Computed values

orthorhombic Ag2SO4, (001) face, 6.1 Å thick / GGA-PBE / theoretical lowest direct bandgap: 1.714 eV
VPt2Se6 (C2/m), 2D sheet, 2 monolayers / PBE+D3(BJ) (remark: doubtful: the cells may differ in a second way, such as a distortion that only some of them made, so their differences needn't come from the stated change) / magnetic moment per atom: 0.11 μ_B/atom
CuSO4 (Cmcm) / GGA-PBEsol / volume per atom: 11.0 Å³ per atom; vs expt.: CuSO4 (Pnma): volume = 11.36 Å³/atom (diffraction)
WGeSi (Cmmm), (100) face, 9.2 Å thick / revPBE (remark: doubtful) / D(E) averaged from about 0.2 eV below to about 0.2 eV above EF: 0.525 states/eV per atom
Rh3Ir (Pmm2) / GGA-PBE / volume per atom: 14.2 Å³ per atom
CdZn3O4 (Amm2) / GGA-PBEsol / volume per atom: 13.4 Å³ per atom
Au (Fm-3m) / GGA-PBE / D(E) averaged from about 0.4 eV below to about 0.4 eV above EF: 0.301 states/eV per atom / ħω_p (directional average): 8.975 eV / direction-averaged resistivity scaling figure of merit (ρ0λ): 8.358 10⁻¹⁶ Ω m²; vs expt.: plasma energy = 8.7 eV
CsRb3H4 (Pm-3m), neutral hydrogen interstitial, 32-atom simulation cell, with respect to the elemental phases / r²SCAN (remark: doubtful: it includes the strain energy of another functional's geometry) / formation energy: 1.19 eV
NaZnSb (P4/nmm), (100) face, 6.6 Å thick / GGA-PBEsol (remark: doubtful) / D(E) averaged from about 0.2 eV below to about 0.2 eV above EF: 0.118 states/eV per atom
MgCdTe2 (P3m1), (11-20) face, 4.6 Å thick / r²SCAN / average distance from each atom to its closest neighbor: 2.741 angstrom / slab thickness d between the centres of the outermost atoms: 2.819 angstrom / minimum nearest-neighbour distance: 2.726 angstrom
hexagonal CdS, (11-20) face, 10.5 Å thick / PBE+D3 / ionization potential (IP): 6.06 eV; vs expt.: CdS (P63mc): ionisation energy = 7.26 eV (photoemission)
Al3NPAs (P3m1), (11-20) face, 5.5 Å thick / HSEsol / ionization potential (IP): 5.75 eV